First-principles data

Formula & Symmetry & System & Theory & Atomic volume [Å³ per atom] & experiment \\
\hline
AlSe$_{19}$Ta$_9$ & Cm, no. 8 & - & r2SCAN+D4 & 31.2 & - \\
Ca$_5$Ge$_4$Mg$_4$ & I4/m, no. 87 & - & DFT (r2SCAN) & 24.4 & - \\
Sc2InB3 & P-3m1 & - & DFT (r2SCAN) & 13.3 & - \\
chalcopyrite silver gallium disulfide & I$\bar{4}$2d, no. 122 & - & r2SCAN+rVV10 & 21.2 & volume = 21.15 Å³/atom (diffraction) \\
F$_6$GaTi & P$\bar{1}$, no. 2 & - & hybrid DFT (HSE06) & 13.6 & - \\
SbSeTa$_8$ & P4, no. 75 & - & DFT (r2SCAN) & 18.8 & - \\
Mn3Sc2Te3O18 & R32 & - & r2SCAN+rVV10 & 11.3 & - \\
As$_4$Be$_2$GeSi & Pc, no. 7 & - & r2SCAN+rVV10 & 19.2 & - \\
titanium(IV) oxide & Pbcn, no. 60 & - & DFT (r2SCAN) & 10.3 & TiO2 (P42/mnm): volume = 10.40 Å³/atom (diffraction) \\
LaRu$_3$Ta$_2$ & R3m, no. 160 & - & DFT (r2SCAN) & 18.8 & - \\
Ba$_{12}$Ga$_3$O$_4$ & Im$\bar{3}$, no. 204 & - & r2SCAN+rVV10 & 33.4 & - \\
Cl$_3$LiMg & R3c, no. 161 & - & r2SCAN+rVV10 & 19.4 & - \\
C$_5$Hf$_2$WZr$_2$ & P6$_3$/mmc, no. 194 & - & DFT (r2SCAN) & 12.2 & - \\
CaMgO2 & Pnma & - & DFT (r2SCAN) & 11.8 & - \\
FeTi4Sn3O16 & C2/m & - & r2SCAN+U & 11.1 & - \\
ZrCuGe & I4/mmm & - & DFT (r2SCAN) & 16.3 & - \\
trithorium tetranitride & I$\bar{4}$3d, no. 220 & - & hybrid DFT (HSE06) & 15.7 & Th3N4 (R-3m): volume = 16.96 Å³/atom (diffraction) \\
RbCaCl3 & Pnma & - & r2SCAN+rVV10 & 29.4 & - \\
Ni5SiBi & I4/mmm & - & DFT (r2SCAN) & 12.6 & - \\
Ge$_2$Mn$_{13}$ & P$\bar{1}$, no. 2 & - & DFT (r2SCAN) & 14.8 & - \\
BeHf$_{12}$Ti$_{35}$ & Amm2, no. 38 & - & DFT (r2SCAN) & 18.4 & - \\
IrPtZn$_2$ & P4/mmm, no. 123 & - & revTPSS & 13.6 & - \\
Cs2TeBrClF4 & P21/c & - & DFT (r2SCAN) & 29.0 & - \\
V6WRu & P4/mmm & - & DFT (r2SCAN) & 13.5 & - \\
Br$_2$Cd$_2$Sb & P2$_1$/c, no. 14 & - & DFT (r2SCAN) & 32.5 & - \\
O$_2$SnZn$_2$ & P2/m, no. 10 & - & r2SCAN+rVV10 & 15.1 & - \\
HfO$_4$Pb & Cmmm, no. 65 & - & r2SCAN+rVV10 & 13.2 & - \\
Bi$_2$CdO$_4$ & R$\bar{3}$m, no. 166 & - & r2SCAN+rVV10 & 17.8 & Bi2CdO4 (I41/amd): volume = 17.49 Å³/atom (293 K, diffraction) \\
Ti4V8C7 & R3m & no spin & DFT (r2SCAN) & 11.0 & - \\
Y2Ge2O7 & C2/m & - & DFT (r2SCAN) & 14.1 & Y2Ge2O7 (P43212): volume = 13.01 Å³/atom (295 K, diffraction) \\
PbCd3Si2O9 & P21/c & - & DFT (r2SCAN) & 12.8 & - \\
K2HfO3 & P63/mcm & - & DFT (r2SCAN) & 15.1 & - \\